CdZn5S6 [P3m1, trigonal]; PBE0@PBE; calculated electronic band gap 3.49 eV
ZrTi2N3 [C2/m, monoclinic], C2/m configuration; LAK; calculated electronic band gap 0.00 eV
ordered SnS1.25Se0.75 [Cm, monoclinic], +0.8% [100] uniaxial strain; GGA-PBE; calculated electronic band gap 0.56 eV [experiment: unstrained SnS1.25Se0.75 (alloy, P-3m1): optical gap = 1.71 eV (300 K, piezoreflectance)]
MoO3 [Ama2]; r2SCANh; calculated electronic band gap 3.29 eV [experiment: MoO3 (Pnma): band gap = 2.8 eV (powder, diffuse reflectance)]
CdHgPBr [Pmm2], +1.5% uniaxial strain along [010]; HSE06@PBE; calculated electronic band gap 1.62 eV
Li5PS4Cl2 [Amm2, orthorhombic], -0.75% [010] uniaxial strain; r²SCAN; calculated electronic band gap 3.13 eV
MgCoF4 [Cmmm, orthorhombic]; GGA-PBEsol; calculated electronic band gap 0.23 eV
cubic perovskite strontium zirconium oxide; r2SCAN0; calculated electronic band gap 6.07 eV
Hf2ZrTi2N5 [Imm2, orthorhombic], (100) in-plane biaxial strain of +1.6%; DFT-LDA; calculated electronic band gap 0.00 eV
HgZnSeTe [R3m]; GGA-PBE; calculated electronic band gap 0.00 eV
GaB3As4 [Imm2, orthorhombic], 3 GPa; r2SCAN+rVV10; calculated electronic band gap 0.00 eV
Ta2Mo2CN3 [P4/mmm], at 8 GPa; DFT-LDA; calculated electronic band gap 0.00 eV